Computed values

formula	space group	method	result	experimental value
Cu3N	Pm-3m	AM05	average volume per atom 13.4 Å³/atom	volume 13.87 Å³/atom (diffraction)
covellite CuS	P6_3/mmc	SCAN	magnetic moment per atom 0.00 μB/atom	-